- W₂VSe₂S₂ (P-1): HSE06 hybrid DFT theoretical band-gap energy 0.76 eV
- Ba4Si4C3 (P21): r2SCAN meta-GGA theoretical band-gap energy 0.75 eV
- GaAl3As4 (P3m1): HSE06 hybrid DFT theoretical band-gap energy 1.93 eV; vs experiment: Ga0.25Al0.75As (alloy, F-43m): band gap 2.0 eV (300 K, indirect, Schottky barrier photoresponse)
- Zn₈BeAs₆ (P-1): r2SCAN meta-GGA theoretical band-gap energy 0.63 eV
- NiCs₂Se₁₆ (P4₂/nbc): HSE06 hybrid DFT theoretical band-gap energy 1.54 eV
- HgLi₂Te₂ (Fdd2): DD-r2SCANH with spin-orbit coupling theoretical band-gap energy 2.02 eV
- CrYS₃ (Pnma): r2SCAN meta-GGA theoretical band-gap energy 0.89 eV
- Cu₆RhMg₄P₆ (Im-3m): DFT (PBEsol) theoretical band-gap energy 0.00 eV
- Ge₄Te₃S (C2/m): HSE06 hybrid DFT theoretical band-gap energy 0.00 eV
- AlLiSiS₄ (C222₁): HSE06 hybrid DFT theoretical band-gap energy 3.58 eV
- Pd₂BeS₃ (I-4m2): HSE06 hybrid DFT theoretical band-gap energy 1.24 eV
- Rh₂RuTi₃SiP₂ (Amm2): r2SCAN+rVV10 theoretical band-gap energy 0.00 eV
- SiS2 (I-42d): an optimally tuned hybrid theoretical band-gap energy 5.71 eV
- CsNbO2F2 (Amm2): r2SCAN meta-GGA theoretical band-gap energy 2.97 eV
- CaZnGaSi5As2 (P-3m1): HSE06 hybrid DFT theoretical band-gap energy 0.98 eV
- Sr₂RuC₁₈H₁₈Br₆ (P-1): r2SCAN+rVV10 theoretical band-gap energy 1.37 eV
- NbTi₂GaScSbO₁₂ (Cm): r2SCAN meta-GGA theoretical band-gap energy 2.73 eV
- BaSbO3 (I4/m): HSE06 hybrid DFT theoretical band-gap energy 1.49 eV; vs experiment: BaSbO3 (breathing-distorted cubic perovskite, Fm-3m): smallest direct gap 2.54 eV (powder, 300 K, diffuse reflectance spectroscopy)
- IrSc₂Ba₃O₉ (P-3m1): HSE06 hybrid DFT theoretical band-gap energy 1.96 eV
- SiTe2 (I-43m): HSE06 hybrid DFT theoretical band-gap energy 2.29 eV
- HgTe6 (C2/c): r2SCAN+rVV10 theoretical band-gap energy 0.45 eV
- CaSiTeO₆ (P-31c): r2SCAN meta-GGA theoretical band-gap energy 4.32 eV
- Sb₁₂SiO₂₀ (I-4): HSE06 hybrid DFT theoretical band-gap energy 4.08 eV
- Cr₃Fe₅Bi₈O₂₄ (P1): r2SCAN+U theoretical band-gap energy 1.97 eV